{"compound": "CdZnO2", "space_group": "Cm", "system": "neutral Zn interstitial, under +3% of biaxial strain in the (10-10) plane (on the ordered crystal's own axes), 36-atom cell", "method": "DFT (PBE)", "largest atomic shift in the host crystal [Å]": 0.562}
{"compound": "Co3B", "space_group": "Pnma", "system": "(001) surface, 8.7 Å film", "method": "DFT (PBEsol)", "density of electronic states g(E) within roughly 0.2 eV on either side of the Fermi level [states/eV per atom]": 1.066, "near-EF spin polarization [%]": -55.94, "maximum spin magnetic moment on a single atom [Bohr magnetons]": 1.552}
{"compound": "TaZnNa2O4", "space_group": "P-6m2", "method": "DFT (r2SCAN)", "remark": "doubtful", "density of electronic states g(E) within roughly 0.4 eV on either side of the Fermi level [states/eV per atom]": 0.113}
{"compound": "Al4As2PSb", "space_group": "Cm", "method": "DFT (PBE)", "average volume per atom [Å3/atom]": 24.4}
{"compound": "monoclinic Li2CO3", "system": "(001) surface, slab thickness = 11.2 Å", "method": "optB88-vdW", "ionization potential (IP) [eV]": 6.52}
{"compound": "AlIn2As2Sb", "space_group": "P3m1", "system": "neutral Sb vacancy, supercell of 24 atoms", "method": "hybrid DFT (HSE06)", "remark": "doubtful: the step to a band edge, which was taken from another method's bands, may not hold here", "theoretical highest occupied to lowest unoccupied eigenvalue gap [eV]": 0.000}
{"compound": "Pb2Mo", "space_group": "P6222", "system": "(0001) surface, slab thickness = 5.0 Å", "method": "EAM (force field)", "γ_surf [J/m2]": 0.11}
{"compound": "AlB2-type TaB2", "space_group": "P6/mmm", "system": "neutral H interstitial, 24-atom cell", "method": "DFT (r2SCAN)", "largest atomic shift in the host crystal [Å]": 0.083}
{"compound": "TaWN2", "space_group": "Imm2", "method": "DFT (PBE)", "average volume per atom [Å3/atom]": 10.6}
{"compound": "Ga4Al3As7", "space_group": "P1", "system": "Si substituting for As (site 6 of 7), 1 in 14", "method": "DFT (LDA)", "cell length a [Å]": 3.955, "b-axis length [Å]": 6.913, "lattice parameter c [Å]": 12.02, "average distance from the impurity site to the 4 nearest atoms [Å]": 2.413, "lattice volume change on a per-atom basis [%]": 0.069}
{"compound": "TiHfN", "space_group": "Pmn21", "system": "neutral antisite Hf on the Ti sublattice, supercell of 24 atoms", "method": "DFT (PBE)", "density of electronic states g(E) within roughly 0.4 eV on either side of the Fermi level [states/eV per atom]": 0.486}
{"compound": "Sn2ZrGeO8", "space_group": "I-4", "method": "DFT (LDA)", "harmonic mean of the directional hole effective masses [mₑ]": 2.801}
{"compound": "MoTaSe4", "space_group": "P-3m1", "system": "Cl substitutional on Se (site 2 of 4), 1/24 substitution", "method": "PBE+D3(BJ)", "density of electronic states g(E) within roughly 0.4 eV on either side of the Fermi level [states/eV per atom]": 0.320}
{"compound": "fluorite-type CoSi2", "space_group": "Fm-3m", "system": "(111) surface, 12.3 Å film", "method": "revPBE", "density of electronic states g(E) within roughly 0.2 eV on either side of the Fermi level [states/eV per atom]": 0.514}
{"compound": "NiPtGeSi", "space_group": "Pmc21", "system": "(010) surface, slab thickness = 6.0 Å", "method": "revPBE", "density of electronic states g(E) within roughly 0.2 eV on either side of the Fermi level [states/eV per atom]": 0.628}
{"compound": "Ge2BiSbTe2Se3", "space_group": "Cm", "method": "DFT (PBEsol)", "average bond length from Te to its 4 closest atoms [Å]": 2.959, "average bond length from Se to its 4 closest atoms [Å]": 2.847}
{"compound": "Ta3LaO9", "space_group": "C2/m", "system": "N substitutional on O (site 2 of 7), 1/18 substitution", "method": "vdW-DF2", "remark": "doubtful: it includes the strain energy of another functional's geometry", "ΔE_sub [eV]": 4.89}
{"compound": "Ga4Na", "space_group": "I4/mmm", "system": "(100) surface, slab thickness = 4.2 Å", "method": "DFT (r2SCAN)", "average nearest-neighbor distance ⟨dNN⟩ [Å]": 2.645, "slab thickness between the outermost nuclei [Å]": 2.111, "shortest interatomic distance [Å]": 2.470}
{"compound": "AlGaP2", "space_group": "P3m1", "system": "Si substitutional on P (next to 3 Al and 1 Ga), 1/18 substitution", "method": "PBEsol+D3(BJ)", "remark": "doubtful", "total magnetization of the cell [Bohr magnetons]": 0.498, "maximum spin magnetic moment on a single atom [Bohr magnetons]": 0.065}
{"compound": "Zn5MgO6", "space_group": "P3m1", "system": "neutral O vacancy (site 2 of 6), supercell of 36 atoms", "method": "DFT (r2SCAN)", "average nearest-neighbor outward relaxation at the defect site [Å]": -0.220, "largest atomic shift in the host crystal [Å]": 0.307}
{"compound": "PtCs2I6", "space_group": "Fm-3m", "system": "neutral Cs vacancy, supercell of 36 atoms", "method": "DFT (PBEsol)", "remark": "doubtful: the moment doesn't fit the electron count, so bands are partly filled on this k-mesh", "total magnetization of the cell [Bohr magnetons]": 0.782, "maximum spin magnetic moment on a single atom [Bohr magnetons]": 0.022}
{"compound": "Pt3Se5S", "system": "atomically thin sheet", "method": "hybrid DFT (HSE06)", "remark": "doubtful", "ionization potential (IP) [eV]": 6.36}
{"compound": "PtIrGeSi", "space_group": "Pm", "system": "with -1.5% equibiaxial strain parallel to (001) in the ordered crystal's frame", "method": "DFT (PBE)", "cell length a [Å]": 5.458, "b-axis length [Å]": 3.585, "lattice parameter c [Å]": 6.307}
{"compound": "wurtzite GaAs", "system": "(10-10) surface, slab thickness = 7.0 Å", "observed": "GaAs (F-43m): surface energy = 0.87 J/m² ((110) face, fracture energy, fracture experiments)", "method": "bond-order (force field)", "γ_surf [J/m2]": 0.94}
{"compound": "InPN2", "space_group": "P3m1", "system": "atomically thin sheet, 2-layer", "method": "PBE+D3(BJ)", "average nearest-neighbor distance ⟨dNN⟩ [Å]": 1.811, "distance between the outermost atomic planes [Å]": 11.01, "mean interlayer distance [Å]": 7.237}
{"compound": "rock salt NaCl", "system": "neutral Cl vacancy, supercell of 32 atoms", "method": "DFT (LDA)", "total magnetization of the cell [Bohr magnetons]": 0.976, "maximum spin magnetic moment on a single atom [Bohr magnetons]": 0.013}
{"compound": "AlGaAs2", "space_group": "P3m1", "method": "DFT (PBEsol)", "cell length a [Å]": 4.000, "lattice parameter c [Å]": 6.587, "mass per unit volume [g/cm3]": 4.484, "average nearest-neighbor distance ⟨dNN⟩ [Å]": 2.454, "average bond length from As to its 4 closest atoms [Å]": 2.457}
{"compound": "MnCo3", "space_group": "Pm-3m", "method": "vdW-DF-C09", "remark": "doubtful", "average volume per atom [Å3/atom]": 10.0}
{"compound": "PbTbMg", "space_group": "F-43m", "observed": "PbTbMg (I4/mmm): ordered moment = 8.11 μB (for Tb, 2 K, neutron powder diffraction)", "method": "DFT (PBEsol)", "maximum spin magnetic moment on a single atom [Bohr magnetons]": 5.576}
{"compound": "Sb", "system": "(0001) film, about 15 Å thick, with Sn for the outermost Sb", "method": "DFT (PBEsol)", "remark": "doubtful", "density of electronic states g(E) within roughly 0.2 eV on either side of the Fermi level [states/eV per atom]": 0.637}
{"compound": "Li4CaMgSi2", "space_group": "R3m", "system": "neutral Li vacancy (next to 4 Li, 3 Mg and 3 Si), 32-atom cell, from the pure elements", "method": "DFT (PBE)", "remark": "doubtful: it includes the strain energy of another functional's geometry", "E_form [eV]": 0.32}
{"compound": "Ag4Pb2SiGeS8", "space_group": "C2", "method": "MACE-MPA-0 (machine-learned potential)", "remark": "doubtful: the cell and its end members may not have kept one structure", "mixing energy relative to Ag2PbGeS4 and Ag2PbSiS4 in the Aem2 structure [meV per atom]": -3.505}